{"formula": "Mn2PtNi5", "sg": "Pmmm, orthorhombic", "xc": "r²SCAN", "mean density of states in a window of roughly ±0.2 eV centred on EF [states/eV per atom]": 0.511, "spin polarisation near the Fermi level [%]": -14.17, "maximum local spin moment [μB]": 3.639}
{"formula": "PtNiAlAs", "sg": "Pmn21, orthorhombic", "case": "biaxial ε∥ = +0.75%, (001) plane", "xc": "GGA-PBE", "mean density of states in a window of roughly ±0.2 eV centred on EF [states/eV per atom]": 0.322, "strain energy per atom [meV atom⁻¹]": 0.929, "⟨σ∥⟩ (tension positive) [GPa]": 1.203}
{"formula": "ordered KCaAs0.5Sb0.5", "sg": "P4mm, tetragonal", "xc": "GGA-PBEsol", "Voigt–Reuss–Hill shear modulus [GPa]": 10.47, "Hill Young's modulus EH [GPa]": 27.01, "elastic stiffness constant C11 [GPa]": 43.45, "elastic stiffness constant C12 [GPa]": 3.93, "elastic stiffness constant C13 [GPa]": 15.71}
{"formula": "CuGaS2", "sg": "R-3m, rhombohedral", "case": "biaxial ε∥ = +1.5%, (0001) plane", "xc": "revTPSS", "mean density of states in a window of roughly ±0.2 eV centred on EF [states/eV per atom]": 0.331, "avg. Fermi velocity vF [10⁵ m/s]": 3.986}
{"formula": "La2NiZnSe6", "sg": "R-3, rhombohedral", "xc": "LAK", "remark": "doubtful: it includes the strain energy of another functional's geometry", "ΔEf [eV per atom]": -1.17}
{"formula": "zinc-blende InSb", "sg": "F-43m", "xc": "GGA-PBEsol", "volume per atom [Å^3/atom]": 34.7, "experimental value": "volume = 33.98 Å³/atom (diffraction)"}
{"formula": "Fe5SiC", "sg": "Cmcm, orthorhombic", "xc": "GGA-PBE", "cell length a [Å]": 9.916, "cell length b [Å]": 7.905, "lattice constant c [Å]": 7.418}
{"formula": "CdO", "sg": "Fm-3m, cubic", "case": "ε = +1.6% along [110], all other strain components zero", "xc": "PET-OMat-S (machine-learned potential)", "remark": "without LO-TO splitting", "highest phonon wavenumber at q = 0 (without LO–TO splitting) [cm⁻¹]": 232, "experimental value": "unstrained CdO (rocksalt, Fm-3m): highest zone-centre phonon = 262 cm⁻¹ (infrared measurements)"}
{"formula": "ScInAlN3", "sg": "Imm2, orthorhombic", "case": "[001] axis strained uniaxially by -1%", "xc": "GGA-PBE", "calculated minimum direct band gap [eV]": 1.889}
{"formula": "Zr4AlN3", "sg": "P63/mmc, hexagonal", "xc": "GGA-PBEsol", "volume per atom [Å^3/atom]": 13.9}
{"formula": "LiRuGa2", "sg": "Fm-3m, cubic", "xc": "PET-OMat-S (machine-learned potential)", "remark": "without LO-TO splitting", "highest phonon wavenumber at q = 0 (without LO–TO splitting) [cm⁻¹]": 385}
{"formula": "GeSi4C7", "sg": "P-6, hexagonal", "xc": "GLLB-SC", "remark": "doubtful", "mh* (harmonic average over directions) [m_e]": 0.293}
{"formula": "CuZnBiS4", "sg": "I-4", "case": "at 0.5 GPa", "xc": "PBE+D3(BJ)", "calculated VBM–CBM gap [eV]": 0.00}
{"formula": "InAs", "case": "[111] axis strained uniaxially by -1.5%", "xc": "PET-OMat-S+D3(BJ) (machine-learned potential)", "lowest q = 0 optical phonon frequency ν_opt (minus sign if imaginary) [cm⁻¹]": 210.2}
{"formula": "Nb", "xc": "RPBE", "volume per atom [Å^3/atom]": 18.3, "experimental value": "volume = 17.98 Å³/atom (diffraction)"}
{"formula": "FeSbO4", "sg": "F222, orthorhombic", "xc": "GGA-PBE", "volume per atom [Å^3/atom]": 12.8}